Simulation summary

Within DFT-PBEsol, Pt2Mo-type VNi2 (space group Immm) is found to have a formation enthalpy of -0.27 eV per atom.

a (111)-oriented MoIr3 surface (space group Pm-3m) (film 6.7 angstroms in thickness) was studied in DFT-PBEsol, where its mean NN distance equals 2.658 Å, its film thickness t from the outermost nuclear positions equals 4.359 Å and its smallest interatomic separation equals 2.642 Å.

Within PET-OMat-S (machine-learned potential), a neutral Si vacancy (site 3 of 3) in Sn2Si3C5 (space group R3m) (30-atom cell, from the pure elements) is found to have a defect formation enthalpy ΔH_f of 6.52 eV.

O1-NiO2 (space group P-3m1) was studied in HSE03, where its computed minimum direct band gap equals 2.322 eV.

Within PET-OMat-S (machine-learned potential), KBi2 (space group Fd-3m) is found to have a volume per atom of 36.8 Å³/atom.

Within DFT-PBEsol, a (11-20)-oriented Pb3CdTe4 surface (space group R-3m) (film 11.2 angstroms in thickness) is found to have a surface energy of 0.38 J/m^2.

Within LAK, cadmium selenochromite spinel is found to have a volume per atom of 23.7 Å³/atom. Experimentally, it has a volume of 22.07 Å³/atom (diffraction).

a (100)-oriented NbW surface (space group Cmme) (film 9.7 angstroms in thickness) was studied in DFT-PBE, where its WF equals 3.87 eV.

Within DFT-PBEsol, the point defect Sb_As× (site 1 of 3) in Ga5As3Sb2 (space group Cm) (periodic cell with 30 atoms) is found to have a mean outward relaxation of the nearest neighbours around the defect of 0.135 Å and a maximum host-atom displacement of 0.152 Å.

Within DFT-PBE, a (11-20)-oriented Si3Ge2Sn surface (space group P3m1) (8.1 Å layer with hydrogen surface passivation) is found to have an ionization potential (IP) of 4.58 eV.

Li4Mg2Ag8ZnCd (space group P2/m) was studied in DFT-PBE, where its average distance between Cd and its 8 nearest neighbours equals 2.872 Å and its average distance between Zn and its 8 nearest neighbours equals 2.745 Å.

SiGe7 (space group P-43m) was studied in DFT-r2SCAN, where its highest zone-center phonon frequency of the computed cell equals 389.9 cm⁻¹ and its mixing enthalpy (reference states: Si and Ge, both in space group Fd-3m) equals 6.875 meV per atom.

Mg4CuAu3Sn4 (space group P-43m) was studied in PET-MAD-S 1.6 (machine-learned potential), where its formation enthalpy equals -0.39 eV per atom.

Within DFT-PBEsol, a neutral In interstitial in InScN2 (space group P3m1) (36-atom cell) is found to have a computed maximum gap around the Fermi energy of 0.658 eV and a computed ε(lowest unoccupied) − ε(highest occupied) of 0.000 eV.

Within PET-OMAD-S (machine-learned potential), the (11-20) surface of AgSbTe2 (space group R-3m) (4.3 Å film) is found to have a surface energy of 0.28 J/m^2.

A sheet of WSSe (space group P-3m1) (3 layers) was studied in LDA (VWN), where its conduction-band effective mass equals 0.54 m₀.

a (001)-oriented Sr2AuC surface (space group Cmcm) (film 7.5 angstroms in thickness) was studied in DFT-PBEsol, where its surface energy equals 0.59 J/m^2.

a (100)-oriented WMnAs surface (space group P4/nmm) (film 5.7 angstroms in thickness) was studied in DFT-PBE (remark: doubtful), where its mean NN distance equals 2.462 Å, its film thickness t from the outermost nuclear positions equals 4.096 Å and its smallest interatomic separation equals 2.379 Å.

Within HSE06@PBE, a 2D form of LiBiCl4 (space group C2/m) (3L) is found to have a computed bandgap energy of 3.77 eV.

Within vdW-DF, the point defect O_N (site 1 of 2) in boron nitride (BN) (space group P-6m2) (1 of 18 replaced) is found to have a total magnetization of the cell of 1 Bohr magnetons and a highest spin moment of any atom of 0.134 Bohr magnetons.

Within r²SCAN+D3(BJ), antimony tritelluride (Sb2Te3) (space group R-3m) is found to have a computed ε(lowest unoccupied) − ε(highest occupied) of 0.019 eV.

Mg substituting for Zn (site 1 of 5) in HgZn5S3Se3 (space group P3m1) (1 in 15) was studied in DFT (LDA) (remark: doubtful: it includes the strain energy of another functional's geometry), where its energy of substitution equals -1.27 eV.

Within DFT-PBE, the (110) facet of palladium (Pd) (space group Fm-3m) (film 4.2 angstroms in thickness) is found to have a mean NN distance of 2.681 Å, a film thickness t from the outermost nuclear positions of 2.646 Å and a smallest interatomic separation of 2.646 Å.

Within PET-MAD-S 1.6 (machine-learned potential), a (001)-oriented Ir2Al9 surface (space group P2_1/c) (film 4.4 angstroms in thickness) is found to have a surface energy of 1.73 J/m^2.